| crystal | space group | system | measured | functional | remark | result |
|---|---|---|---|---|---|---|
| Mn2FeH5 | P4/nmm | - | - | r2SCAN meta-GGA | - | largest atomic moment 3.93 μB; magnetisation 0.00 T; size of the spin polarisation at Fermi level 0.00 %; lead of parallel spins over the best other order -69 meV per magnetic atom |
| GaMnBiO5 | P-1 | - | - | r2SCAN+U | - | formation energy -1.8 eV per atom |
| carbon diselenide | I-42d | - | - | HSE06 hybrid DFT | - | theoretical band gap 1.4 eV |
| NbZrGaO6 | I-4 | gap: HSE06, wavelength: 193, period: 100, width: 30, height: 150 | - | r2SCAN with the gap of HSE06, with independent particles | - | film's refractive index n at 193 nm 2.39; film's extinction coefficient k at 193 nm 1.22 |
| IrVO4 | I41md | - | - | r2SCAN+U | - | bulk modulus 276 GPa |
| VLi6Se4Br3 | R3 | temperature: 300 | - | HSE06 hybrid DFT | - | lattice thermal conductivity in its best direction at 300 K by the Boltzmann equation in HSE06 2.21 W/(m K); mean lattice thermal conductivity with one isotope of each element at 300 K by the Boltzmann equation in HSE06 2.21 W/(m K); share of the heat-carrying phonons' scattering that is by four-phonon collisions in HSE06 at 300 K 25 %; free path beyond which half of the heat is carried at 300 K by the Boltzmann equation in HSE06 40.7 nm; lattice thermal conductivity along a at 300 K by the Boltzmann equation in HSE06 2.17 W/(m K); lattice thermal conductivity along b at 300 K by the Boltzmann equation in HSE06 2.17 W/(m K) |
| Cd2K2Te3 | C2/c | - | Cd2K2Te3 (P21/c): band gap 1.93 eV (optical) | HSE06 hybrid DFT | - | theoretical band gap 2.0 eV |
| Bi2CaBa2 | Pnma | - | - | r2SCAN+rVV10 | - | shear modulus 16 GPa; Young's modulus 40 GPa |
| Ga2Cd2Ac | I4/mmm | - | - | r2SCAN meta-GGA | - | volume 24 Å³ per atom |
| MoAlO3 | R3c | temperature: 300, grain: 20, mass of: Al, mass: 96.0 | - | Boltzmann equation in PET-OMat, on a structure that the potential relaxed and DFT didn't, with Al's mass set to 96 | - | share of the lattice thermal conductivity that is tunnelling between modes at 300 K by the Boltzmann equation in a learned potential, with one element's mass changed 3.32 %; share of the heat-carrying phonons' scattering that is by four-phonon collisions at 300 K by the Boltzmann equation in a learned potential, with one element's mass changed 6.8 %; free path beyond which half of the heat is carried at 300 K by the Boltzmann equation in a learned potential, with one element's mass changed 51.7 nm; lattice thermal conductivity along a at 300 K by the Boltzmann equation in a learned potential, with one element's mass changed 10.49 W/(m K); lattice thermal conductivity along b at 300 K by the Boltzmann equation in a learned potential, with one element's mass changed 10.49 W/(m K); lattice thermal conductivity along c at 300 K by the Boltzmann equation in a learned potential, with one element's mass changed 11.22 W/(m K) |
| Sr2La2MgO4(O2)2 | C2/c | - | - | r2SCAN meta-GGA | - | net magnetic moment 0.0 μB per atom |
| TiCo3Ni3Li2O9 | P31m | - | - | r2SCAN meta-GGA | - | formation energy -1.7 eV per atom |
| InCsTe2 | I-42d | - | InCsTe2 (C2/c): volume 42.56 Å³/atom (293 K, diffraction) | r2SCAN+rVV10 | - | volume 42 Å³ per atom |
| Ti2CrAl2O8 | Pc | - | - | r2SCAN+U with the gap of HSE06, with independent particles | - | film's extinction coefficient k at 193 nm 0.84; film's refractive index n at 193 nm 2.29 |
| nitryl fluoride | C2/c | - | - | r2SCAN+rVV10 | - | net magnetic moment 0.0 μB per atom |
| MgCdSb4 | C2221 | - | - | strained cells' levels (r2SCAN, without spin-orbit coupling) | - | electrons' deformation potential 1.2 eV |
| boron nitride | P6_3mc | - | BN (cubic (c-BN), F-43m): density 3.49 g/cm³; BN (phase not stated): cohesive energy 309 kcal/mol | r2SCAN meta-GGA | - | density 1.83 g/cm³; energy above competing phases 231 meV/atom; cohesive energy 6.64 eV/atom |
| Hg2SiSe4 | I-4 | carriers: holes, per-atom: 0.1 | - | r2SCAN meta-GGA | - | superconducting temperature with 0.1 holes per atom in r2SCAN 2.6 K; superconducting temperature by anisotropic theory with 0.1 holes per atom in r2SCAN 2.8 K; electron-phonon coupling λ with 0.1 holes per atom in r2SCAN 0.71; logarithmic mean energy of the phonons that couple with 0.1 holes per atom in r2SCAN 7.2 meV |
| NiSnB2O6(10-14) slab | R-3 | - | - | r2SCAN+U | - | ionization potential 7.0 eV |
| FePd2Be15 | P3m1 | - | - | DFT (PBEsol) | - | bulk modulus 153 GPa |
| InZnON(10-11) slab | P3m1 | - | - | r2SCAN meta-GGA | may be polar | surface energy 1.5 J/m² |
| ScFe3O6 | Ia-3 | - | - | r2SCAN meta-GGA | - | shear modulus 76 GPa; Young's modulus 202 GPa |
| dimorphite (tetraarsenic trisulfide) | - | - | volume 26.08 Å³/atom (diffraction) | r2SCAN+rVV10 | - | volume 26 Å³ per atom |
| AlHf3N | Cmcm | - | - | r2SCAN meta-GGA | - | formation energy -1.1 eV per atom |